At the WC level, SrPdZn4 [F-43m] (on the lattice of SrPdAu4) shows a calculated E_gap of 0.00 eV.
At the Stillinger-Weber (force field) level, zinc blende gallium mononitride [F-43m] (-0.8% biaxial strain in the (001) plane) shows a cell volume per atom of 11.4 A^3/atom. Experimentally, unstrained GaN (P63mc) has a volume of 11.52 Å³/atom (diffraction).
According to optB88-vdW, MgGeSe2 [P-3m1] has an elastic modulus C13 of 32.92 GPa, an elastic modulus C33 of 113.2 GPa, an elastic modulus C44 of 38.18 GPa, a polycrystalline Poisson's ratio ν (Hill average) of 0.249, an aggregate compressional wave velocity V_P of 4.692 km s⁻¹ and a polycrystalline shear wave velocity of 2.714 km s⁻¹.
At the DFT (r2SCAN) level, GePb2Te3 [P-3m1] (at 4 GPa) shows a calculated E_gap of 0.65 eV.
At the DFT (r2SCAN) level, CuInSn [P4_2/mmc] shows an E_form of -0.01 eV/atom.
At the DFT-PBEsol level, Zr2CO [P4/mmm] (remark: without LO-TO splitting) shows a highest optical phonon frequency at Γ of 532 cm^-1.
At the LDA+SOC level, IrRhCdGa [F-43m] (remark: without LO-TO splitting) shows a highest optical phonon frequency at Γ of 218 cm^-1.
According to DFT-PBEsol, HgPb3STe3 [R3m] has an orientationally averaged effective hole mass (harmonic average) of 0.236 m₀.
At the GFN1-xTB (tight binding) level, GaAl2P2As [P3m1] (+2% uniaxial strain along [11-20]) shows a cell volume per atom of 22.1 A^3/atom.
According to r2SCAN+rVV10, FeC2N2Se2 [C2/m] (remark: not the ground state) has a ⟨d_NN⟩ for Se of 1.795 angstrom.
At the DFT (r2SCAN) level, ordered Ta1.5Nb0.5Re [P4/mmm] shows a volumetric mass density of 16.67 g cm⁻³, a mean nearest-neighbour distance of 2.776 angstrom, an a-axis length of 3.205 angstrom, a cell parameter along the c axis of 9.777 angstrom and a mean bond length between the Re site and its 8 nearest neighbours of 2.765 angstrom.
At the hybrid DFT (HSE06) level, NbRhPtZn [I-4m2] shows an E_form of -0.74 eV/atom.
According to hybrid DFT (HSE06), TiAg3Se4 [P-43m] (remark: doubtful: it includes the strain energy of another functional's geometry) has an E_form of -0.54 eV/atom.
According to DFT-PBEsol, Mg2HfO4 [Fd-3m] (at 4 GPa) (remark: without LO-TO splitting) has a highest optical phonon frequency at Γ of 798 cm^-1.
At the HISS level, Au2AgZn [P4/mmm] (at 16 GPa) shows a cell volume per atom of 15.1 A^3/atom.
At the DFT (r2SCAN) level, Cu4MnSe4 [I-42m] (at 4 GPa) shows a softest optical mode frequency at q = 0 (negative if unstable) of 62.12 cm^-1.
According to r2SCAN+D3(BJ), HfSn3S3Se5 [P3m1] (remark: without LO-TO splitting) has a highest optical phonon frequency at Γ of 329 cm^-1.
At the DFT (r2SCAN) level, Al3AsSb2 [Imm2] (at 3 GPa) shows an a-axis length of 4.191 angstrom, a lattice parameter b of 12.57 angstrom, a cell parameter along the c axis of 5.917 angstrom, a volumetric mass density of 4.253 g cm⁻³, a mean nearest-neighbour distance of 2.501 angstrom and a shortest As–X distance (X in the first shell) of 2.433 angstrom.
According to DFT-PBEsol, LuCo2Ge2 [I4/mmm] (+3% uniaxial strain along [001], other dimensions held) has a softest optical mode frequency at q = 0 (negative if unstable) of 96.69 cm^-1.
At the SevenNet-0 (machine-learned potential) level, CoNi2Ga3 [P4/mmm] shows a softest optical mode frequency at q = 0 (negative if unstable) of 91.03 cm^-1.
At the RS-DDH level, GaAl2Sb3 [P3m1] (at 8 GPa) shows a calculated E_gap of 1.31 eV.
According to hybrid DFT (HSE06), zinc metasilicate [Pm-3m] has an E_form of -1.83 eV/atom. In experiments on ZnSiO3 (phase not stated), the formation enthalpy is -294.6 kcal/mol, or -2.555 eV/atom (298 K).
At the DFT (LDA) level, rock salt scandium monophosphide [Fm-3m] shows a cell volume per atom of 17.6 A^3/atom. In the lab, ScP (Fm-3m) shows a volume of 18.74 Å³/atom (diffraction).
According to r2SCAN-L, ZrAlC2 [P4/mmm] has a cell volume per atom of 11.7 A^3/atom.
According to DD-RSH-CAM, ordered CdS0.6Se0.4 [I-4m2] (+1% uniaxial strain along [001]) has a calculated E_g^dir of 2.138 eV.
According to DFT (r2SCAN), V4NiZn [P4/mmm] has a volumetric mass density of 7.110 g cm⁻³, a mean nearest-neighbour distance of 2.508 angstrom and an average distance from V to its 12 nearest neighbors of 2.643 angstrom.
According to SevenNet-l3i5 (machine-learned potential), BeMg2CdTe4 [P-42m] has a bulk modulus K of 39 GPa.
According to DFT (LDA), PbHg2ZnTe4 [P-4m2] has a cell volume per atom of 34.1 A^3/atom.
According to r2SCAN+SOC, HgTl2PbCl4 [C2/m] has a cell volume per atom of 30.8 A^3/atom.
At the DFT (r2SCAN) level, Cs4AuCuAs2 [C2/m] (-1.5% uniaxial strain along [100]) shows a cell volume per atom of 35.8 A^3/atom.
At the hybrid DFT (HSE06) level, ordered Mg0.2Cd0.8S0.6Te0.4 [R3m] (on the lattice of MgZn4S3Te2) shows a calculated E_gap of 1.17 eV.
According to DFT (r2SCAN), W2IrRu [Cmmm] has a cell volume per atom of 14.9 A^3/atom.